| crystal | symmetry | case | functional | remark | result | observed |
|---|---|---|---|---|---|---|
| Mg4GeSiO8 | P3m1 | - | DFT (PBEsol) | - | mean electron mass 0.41 electron masses | - |
| Pb2BiNbO6 | Pmm2 | at 2 GPa | r2SCAN+rVV10 | - | lattice constant a 3.926 Å; lattice constant b 7.888 Å; lattice constant c 5.181 Å; density 8.407 g/cm³; mean distance to the nearest neighbour 2.075 Å; shortest distance from Pb to its first shell of neighbours 2.315 Å | - |
| HfTi2NiSi4 | Pm | at 15 GPa | PET-OMat-S (machine-learned potential) | - | volume 14 Å³ per atom | - |
| Ti3Bi | P63/mmc | -2% biaxial strain in the (0001) plane | DFT (PBE) | - | lattice constant a 5.881 Å; lattice constant c 4.911 Å; density 7.960 g/cm³; mean distance to the nearest neighbour 2.842 Å; shortest distance from Ti to its first shell of neighbours 2.809 Å; longest distance from Ti to its first shell of neighbours 3.072 Å | - |
| LaMn2Ag3 | P6/mmm | - | MACE-MPA-0 (machine-learned potential) | - | bulk modulus 70 GPa | - |
| NaVO2 | C2/m | -1% biaxial strain in the (001) plane | SevenNet-0 (machine-learned potential) | - | energy relative to the unstrained cell 1.603 meV/atom; mean in-plane stress, positive in tension -2.363 GPa | - |
| PbCd3Te4 | R3m | - | PET-MAD-S 1.6 (machine-learned potential) | without LO-TO splitting | top optical phonon 153 cm⁻¹ | - |
| bismuth tantalate | Cmc21 | +1.5% uniaxial strain along [100] | DFT (PBE) | - | lattice constant a 4.003 Å; lattice constant b 15.43 Å; lattice constant c 5.664 Å; density 8.620 g/cm³; mean distance to the nearest neighbour 2.041 Å; shortest distance from O to its first shell of neighbours 1.895 Å | unstrained BiTaO4 (phase not stated): density = 9.149 g/cm³ (from XRD lattice parameters) |
| Ni4SiGe3 | Pm | +2% biaxial strain in the (001) plane | DFT (PBEsol) | - | volume 13 Å³ per atom | - |
| tetragonal rutile tin dioxide | - | - | hybrid DFT (HSE06) | - | calculated smallest direct gap 2.713 eV | band gap = 3.5 eV (n-type electrode) |
| Fe8PtNi3 | P-3m1 | - | DFT (PBE) | - | net moment 1.9 μB per atom | - |
| AgInAsCl | I212121 | +2% biaxial strain in the (001) plane, other dimensions held | HSE06@PBE | - | calculated band gap 0.9 eV | - |
| SbVSe4 | P63/mmc | - | PBE+D3(BJ) | - | lattice constant a 3.536 Å; lattice constant c 24.44 Å; density 6.132 g/cm³; mean distance to the nearest neighbour 2.655 Å; shortest distance from V to its first shell of neighbours 2.519 Å; longest distance from V to its first shell of neighbours 2.519 Å | - |
| SnGeSeTe | Pmn21 | - | DFT (r2SCAN) | doubtful: it includes the strain energy of another functional's geometry | energy of formation -0.2 eV per atom | - |
| Sn3TeSe5 | P3m1 | - | DFT-LDA | - | energy of formation -0.3 eV per atom | - |
| Ga5PAs2Sb2 | R3m | - | DFT (PBEsol) | doubtful | density of states within about 0.2 eV of the Fermi level 0.037 states/eV per atom | - |
| InGaN2 | P-4m2 | - | DFT-LDA | - | volume 13 Å³ per atom | - |
| InGa2AlSb4 | Pmm2 | - | TPSS | doubtful: the gap is so narrow that the bands may be inverted | mean electron mass 0.02 electron masses | - |
| platinum diantimonide | P-3m1 | - | DFT (PBEsol) | - | energy of formation -0.3 eV per atom | PtSb2 (Pa-3): formation enthalpy = -161 kJ/mol (at 298 K, by direct synthesis calorimetry) |
| cubic perovskite barium zirconate | - | - | optB88-vdW | - | volume 15 Å³ per atom | volume = 14.73 Å³/atom (diffraction) |
| beta-Bi2Pd | - | - | r2SCAN+rVV10 | - | elastic constant C13 45.60 GPa; elastic constant C33 66.89 GPa; elastic constant C44 13.43 GPa; Poisson's ratio (Hill average) 0.375; longitudinal speed of sound in a polycrystal 2.649 km/s; transverse speed of sound in a polycrystal 1.184 km/s | - |
| In2SbCl | Pmn21 | -2% uniaxial strain along [010] | HSE06@PBE | - | calculated band gap 0.5 eV | - |
| hcp tantalum | - | - | DFT (PBE) | - | density of states within about 0.2 eV of the Fermi level 1.231 states/eV per atom; mean Fermi velocity 5.167 10⁵ m/s | - |
| TiMoGeSi3 | C2 | -0.75% biaxial strain in the (001) plane | DFT (PBEsol) | - | longest distance from Ge to its first shell of neighbours 2.764 Å; strain normal to the (001) plane 0.419 % | - |